Simulation summary

formula & symmetry & system & functional & remark & result & lab value \\
\hline
Pt₂Pd₄GeSi₂ & P1, No. 1 & substitutional nickel on the platinum site (3-fold site), 1 out of 6 & PBEsol & - & ΔE_sub 0.48 eV & - \\
KRuO4 & I41/a & - & r2SCAN & - & DOS near EF (about ±0.4 eV) 0.406 states/eV per atom; spin polarisation of the electronic states near the Fermi level 83.15 %; largest local magnetic moment (spin contribution) 0.445 μ_B & ordered moment 0.57 μB (for Ru, estimated from a single weak magnetic reflection, at 3.5 K, by neutron diffraction, on a powder) \\
Na₄RuH₆ & R3̄c, No. 167 & substitutional rhodium on the ruthenium site, 1 out of 4 & SCAN & doubtful & total magnetic moment per cell 0.407 μ_B; largest local magnetic moment (spin contribution) 0.112 μ_B & - \\
Zr₃S₅Te & P31m, No. 157 & 2D slab, 3 monolayers & r²SCAN+D3(BJ) & doubtful & E_vac − E_CBM 5.16 eV & - \\
Cd₅SSe₃Te & Cm, No. 8 & neutral sulfur on the selenium site (site 2 of 3), 30-atom supercell & HSE06 & - & theoretical widest DOS gap near the Fermi level EF 0.766 eV; theoretical electronic gap between occupied and empty levels 0.766 eV & - \\
Heusler TaCo₂Al & - & substitutional chromium on the aluminum site, 1 out of 8 & BEEF-vdW & doubtful: it includes the strain energy of another functional's geometry & ΔE_sub 1.70 eV & - \\
SrAg₈Ga₄ & C2/m, No. 12 & neutral silver vacancy (14-fold site), 26-atom simulation cell, with respect to the elemental phases & MS1 & doubtful: it includes the strain energy of another functional's geometry & defect formation energy 0.63 eV & - \\
CaZnGe(101̄0) slab & P6̄2m, No. 189 & 6.0 Å slab & SevenNet-l3i5 (machine-learned potential) & - & specific surface energy 0.78 J m-2 & - \\
NiAu₇ & Fm3̄m, No. 225 & neutral gold vacancy (next to 12 Au), Ni-rich limit, 32-atom supercell & MACE-MPA-0 (machine-learned potential) & - & defect formation energy 0.38 eV & - \\
L12 Ni3Sn & Pm-3m & (111) surface, 8.5 Å film & r2SCAN & - & DOS near EF (about ±0.2 eV) 1.249 states/eV per atom & - \\
Mg₃HgS₄ & Cmmm, No. 65 & neutral mercury vacancy, 32-atom supercell & r2SCAN & - & average outward relaxation of the first-neighbor shell around the defect 0.043 Å; largest displacement magnitude among host-lattice atoms 0.086 Å & - \\
AgTaS₃ & Cmcm, No. 63 & - & r2SCAN & - & DOS near EF (about ±0.4 eV) 0.041 states/eV per atom & - \\
L12 FePd₃ & - & - & AM05 & - & DOS near EF (about ±0.4 eV) 0.984 states/eV per atom; spin polarisation of the electronic states near the Fermi level -49.52 %; largest local magnetic moment (spin contribution) 3.317 μ_B & ordered moment 2.7 μB (Cu3Au type, for Fe) \\
Y₅Sc₄Rh₄ & I4/m, No. 87 & - & PET-MAD-S 1.6 (machine-learned potential) & - & Voigt–Reuss–Hill shear modulus 22.31 GPa; modulus of elasticity (Hill average) 60.53 GPa; c11 91.28 GPa; c12 55.27 GPa; c13 60.42 GPa; c33 100.0 GPa & - \\
Ge₃Si & P2₁/m, No. 11 & substitutional antimony on the germanium site (site 4 of 6), 1 out of 24 & r2SCAN & - & ΔE_sub 0.95 eV & - \\
Cs3GeF7 & P4/mbm & neutral Cs interstitial, 44-atom cell & optPBE-vdW & - & total magnetic moment per cell 0.999 μ_B; largest local magnetic moment (spin contribution) 0.376 μ_B & - \\